BEEF-vdW gives Al₂GeTe [I4̄2d] a bulk modulus of 48 GPa.
PET-OMat-S (machine-learned potential) gives Y5Bi4Te [I4/m] a bulk modulus of 52 GPa.
PET-MAD-S 1.6 (machine-learned potential) predicts that Cd2Hg2ZnSe5 [I-4m2] has a bulk modulus of 49 GPa.
PBEsol predicts that Rb2Cu2ZrS4 [C2/m] has a bulk modulus of 50 GPa.
EAM (force field) gives Cu8Ti2Pt [C2/m] a bulk modulus of 101 GPa.
LDA predicts that ordered Ba₀.₇₅Ca₀.₂₅O [Pm3̄m] has a bulk modulus of 91 GPa.
MACE-MPA-0 (machine-learned potential) gives Ba₄AsSe₂ [Cmcm] a bulk modulus of 32 GPa.
PBEsol gives Al₅Co₂Rh₂Ru [Cm] a bulk modulus of 207 GPa.
PBEsol predicts that In₂TlRbI₂Cl₂ [P2/m] has a bulk modulus of 17 GPa.
SevenNet-0 (machine-learned potential) predicts that Mo₂TaHfZr₄C₈ [C2/m] has a bulk modulus of 259 GPa.
As measured, PbSiO3 (P2/c) has a bulk modulus of 52 GPa (synchrotron X-ray diffraction in a diamond anvil cell with helium). r2SCAN predicts that PbSiO3 [Pm-3m] has a bulk modulus of 228 GPa.
PBEsol predicts that LaYMn2Al6 [Fm-3m] has a bulk modulus of 93 GPa.
PBEsol gives Sn₃Ge₂Si [I4̄m2] a bulk modulus of 55 GPa.
PBEsol gives ZnCaBaP₂ [Cmc2₁] a bulk modulus of 53 GPa.
HSE06 predicts that CaPt3Al2 [P6/mmm] has a bulk modulus of 144 GPa.
PBEsol gives Al₂GaCu₅ [I4/mmm] a bulk modulus of 142 GPa.
SevenNet-l3i5 (machine-learned potential) predicts that ordered HfTa₀.₅Nb₀.₅O₄ [Cmm2] has a bulk modulus of 214 GPa.
SevenNet-0+D3(BJ) (machine-learned potential) gives BiYO₄ [P2/c] a bulk modulus of 111 GPa.
PBEsol predicts that ordered Ta₀.₂Nb₀.₈Ru [P4/m] has a bulk modulus of 254 GPa.
MACE-MPA-0+D3(BJ) (machine-learned potential) predicts that Sn₆Se₁₁S [Cm] has a bulk modulus of 29 GPa.
PBEsol gives SrGaAlSe4 [P4/nbm] a bulk modulus of 34 GPa.
PET-OMat-S+D3(BJ) (machine-learned potential) gives Sc2Sb2SeS5 [Pm] a bulk modulus of 38 GPa.
PBEsol gives ZnCu₅Sc₆ [Cmmm] a bulk modulus of 96 GPa.
PET-OMat-S (machine-learned potential) gives Ga₃Rh₄Sc [R3̄m] a bulk modulus of 168 GPa.
PET-OMat-S (machine-learned potential) gives ZnSrSb₂ [I4/mmm] a bulk modulus of 36 GPa.
PBEsol gives In₂AgSbTe₂ [Cmc2₁] a bulk modulus of 39 GPa.
PBEsol predicts that ordered NbW₀.₂Mo₀.₈ [P4/mmm] has a bulk modulus of 236 GPa.
MACE-MPA-0 (machine-learned potential) predicts that CoNi3 [R-3m] has a bulk modulus of 222 GPa.
HSE06 gives In₂Cu [Fm3̄m] a bulk modulus of 60 GPa.
MACE-MPA-0 (machine-learned potential) gives PtPd₅ScMg [I2₁2₁2₁] a bulk modulus of 128 GPa.
r2SCAN gives Al₄In₃P₂As₅ [Cm] a bulk modulus of 71 GPa.
r²SCAN+D3(BJ) gives W3ReSe4Te4 [Imm2] a bulk modulus of 43 GPa.